Simulation summary

BaZn₂N₂ (barium zinc nitride) (I4₁/amd); r²SCAN; volume: 18.3 Å³/atom
manganese dioxide (Pnnm); r2SCAN+U; volume: 10.2 Å³/atom; vs experiment: MnO2 (P42/mnm): volume = 9.26 Å³/atom (diffraction)